We ran PET-OMAD-S (machine-learned potential) on kesterite Cu2ZnSnSe4 [I-4] (at 1.5 GPa) and found that its mean atomic volume is 22.1 Å³ per atom. In experiments on Cu2ZnSnSe4 (I-42m) at ambient pressure, the volume is 22.93 Å³/atom (diffraction).